DFT results

r2SCAN gives tetragonal CuTbAs2 (space group P4/nmm, tetragonal) (-0.75% (001) biaxial strain) a volume of 18.5 Å³/atom. Measurements on unstrained CuTbAs2 (P4/nmm) find a volume of 18.83 Å³/atom (293 K, diffraction).

MACE-MPA-0 (machine-learned potential) predicts that NpOSe (space group P4/nmm) (+1.6% uniaxial strain along [100]) has a volume of 17.5 Å³/atom. Measurements on unstrained NpOSe (P4/nmm) find a volume of 17.31 Å³/atom (100 K, diffraction).

PBEsol predicts that tetragonal Al4Pd3AgNa2 (space group P-4m2, tetragonal) has a volume of 18.6 Å³/atom.

HSE06 predicts that tetragonal W3CrTa4N4 (space group I4mm, tetragonal) (-1.5% (001) biaxial strain) has a volume of 11.8 Å³/atom.

r2SCAN predicts that orthorhombic TiSiGe (space group Amm2, orthorhombic) (-0.75% (010) biaxial strain) has a volume of 15.0 Å³/atom.

PBEsol gives tetragonal Mg4Ti5 (space group I4/mmm, tetragonal) a volume of 18.5 Å³/atom.

MACE-MPA-0 (machine-learned potential) gives monoclinic PtPd6 (space group C2/m, monoclinic) a volume of 15.5 Å³/atom.

r2SCAN predicts that ScSF (space group P4/nmm) has a volume of 13.7 Å³/atom.

PET-OMat-S (machine-learned potential) predicts that tetragonal silver thiophosphate (Ag3PS4) (space group I-42m, tetragonal) has a volume of 22.1 Å³/atom. Experimentally, Ag3PS4 (Pmn21) has a volume of 21.32 Å³/atom (diffraction).

r2SCAN+D3(BJ) predicts that triclinic CH3N3O2Se (space group P-1, triclinic) (under 4 GPa pressure) has a volume of 10.0 Å³/atom.

PBEsol gives monoclinic GaIn5P4Sb2 (space group Cm, monoclinic) a volume of 27.2 Å³/atom.

LDA predicts that rhombohedral Pb2Se3 (space group R-3m, rhombohedral) has a volume of 25.8 Å³/atom.

PBEsol predicts that trigonal Al2GaAs3 (space group P3m1, trigonal) (+2.4% (0001) biaxial strain) has a volume of 23.8 Å³/atom.

optB88-vdW predicts that tetragonal NiCoZr2Sb2 (space group P-4m2, tetragonal) has a volume of 19.1 Å³/atom.

r2SCAN+rVV10 predicts that PPbF7 (space group P-1) has a volume of 12.1 Å³/atom.

PBEsol predicts that tetragonal Ga5CoY (space group P4/mmm, tetragonal) (+0.75% (001) biaxial strain) has a volume of 16.8 Å³/atom.

LAK gives monoclinic Al2GaIn3Sb5P (space group Cm, monoclinic) a volume of 32.0 Å³/atom.

HSE06 gives monoclinic MgCa5Te5S (space group Cm, monoclinic) (+0.75% (100) biaxial strain) a volume of 30.3 Å³/atom.

PET-OMAD-S+D3(BJ) (machine-learned potential) gives monoclinic TeSe3O8 (space group Pm, monoclinic) (uniaxial strain ε = -1% along [010]) a volume of 13.7 Å³/atom.

PET-OMat-S+D3(BJ) (machine-learned potential) predicts that triclinic C18H10Te4 (space group P-1, triclinic) (under 4.5 GPa pressure) has a volume of 10.4 Å³/atom.

optB88-vdW predicts that cubic Cu4RhTa (space group F-43m, cubic) has a volume of 12.9 Å³/atom.

r2SCAN+D3(BJ) gives monoclinic C8H4As2 (space group P2_1/c, monoclinic) (under 1.5 GPa pressure) (remark: doubtful: the cell isn't fully relaxed) a volume of 13.1 Å³/atom.

vdW-DF-cx predicts that rhombohedral TlKI2 (space group R-3m, rhombohedral) has a volume of 43.2 Å³/atom.

PET-OMat-S (machine-learned potential) gives monoclinic TlLa2NaTe4 (space group P2/m, monoclinic) a volume of 37.2 Å³/atom.

BEEF-vdW predicts that monoclinic Cu5RhPt4 (space group C2/m, monoclinic) has a volume of 14.1 Å³/atom.

LDA predicts that monoclinic Al4Cu4NiCo (space group Cm, monoclinic) has a volume of 12.5 Å³/atom.

r2SCAN+D3(BJ) gives C6H4BrNO (space group P21) (at 2 GPa) a volume of 10.3 Å³/atom. Measurements on C6H4BrNO (P21) at ambient pressure find a volume of 11.84 Å³/atom (100 K, diffraction).

MACE-MPA-0 (machine-learned potential) gives CrNb3C2N2 (space group P3m1) a volume of 10.6 Å³/atom.

SevenNet-l3i5 (machine-learned potential) predicts that orthorhombic AgNb5 (space group Cmmm, orthorhombic) (uniaxial strain ε = +1.6% along [001]) has a volume of 18.2 Å³/atom.

HSE06 gives orthorhombic HgCd3Te4 (space group Fmm2, orthorhombic) (uniaxial strain ε = +1.5% along [110]) a volume of 35.5 Å³/atom.

MACE-MPA-0 (machine-learned potential) gives Rh4As4Te3Se (space group R3) a volume of 19.8 Å³/atom.

r2SCAN gives Co2NiGa3 (space group P4/mmm) (-1.5% biaxial strain in the (001) plane) a volume of 11.6 Å³/atom.